DFT results

| compound | symmetry | system | functional | volume [Å³/atom] | measured |
|---|---|---|---|---|---|
| tetragonal ZrOS | - | +1.5% (001) biaxial strain | LDA | 13.4 | unstrained ZrOS (P213): volume 15.40 Å³/atom (diffraction) |
| 8H-SiC | - | -0.75% (0001) biaxial strain | PBE | 10.4 | unstrained SiC (8-layer polytype, P63mc): volume 10.34 Å³/atom (diffraction) |
| ZnIn2S4 | Fmm2 | - | r2SCAN | 24.3 | ZnIn2S4 (R3m): volume 22.90 Å³/atom (diffraction) |
| GeBi$_2$Sb$_2$Te$_7$ | P$\bar{3}$m1 | - | rVV10 | 34.0 | - |
| CaZr4O8 | R-3m | - | PBEsol | 15.1 | - |
| CsCl-type CoFe | - | at 1.5 GPa | r2SCAN+rVV10 | 11.2 | CoFe (Pm-3m) at ambient pressure: volume 11.66 Å³/atom (diffraction) |
| infinite-layer CaCuO$_2$ | - | +2.4% (001) biaxial strain | PBE | 12.6 | - |
| La$_2$Ag$_{17}$ | R$\bar{3}$m | - | r2SCAN | 19.8 | - |